How well do first-principles methods describe C6H10AuCl (P41)?

Volume
- expt.: 10.99 Å³/atom (100 K, diffraction)
- calculated, r2SCAN+rVV10: 10.43 Å³/atom